DFT results

When Ca2Pt3Ag [R-3m] is calculated with r2SCAN+SOC, the formation enthalpy is -0.8 eV per atom. When CaPbHf2O6 [Imm2] (under biaxial strain of +1% in the (100) plane) is calculated with r²SCAN, the frequency of the lowest Γ-point optical mode (negative values denote imaginary frequencies) is -37.39 cm⁻¹, the average high-frequency dielectric constant is 4.918 and the n_avg (long-wavelength limit, mean over directions) is 2.218. When Al2Ga2NAs3 [Pmm2] is calculated with PET-OMat-S (machine-learned potential), the V/N is 20 Å³ per atom. When SiC (carborundum) [I2_12_12_1] (under 5 GPa) is calculated with PBEsol, the calculated electronic band gap is 0.0 eV. Measurements on SiC (8-layer polytype, P63mc) at ambient pressure find a band gap of 2.8 eV (optical). We ran r²SCAN on CsRbMg2Sb2 [P4mm] and found that its average electron effective mass is 0.30 m0. We ran r²SCAN on Ba2Sc2P2C [I4/mmm] and found that its formation enthalpy is -1.2 eV per atom. When Ti2Ru3RhAl2 [P4/mmm] is calculated with r²SCAN, the density is 8.332 g/cc, the ⟨d_NN⟩ is 2.613 Å, the lattice constant a is 3.031 Å, the c lattice constant is 12.06 Å and the avg. NN distance at the Rh site (8 neighbors) is 2.616 Å. When Cs2BeO2 [I4/mmm] is calculated with BEEF-vdW, the calculated lowest direct bandgap is 2.919 eV.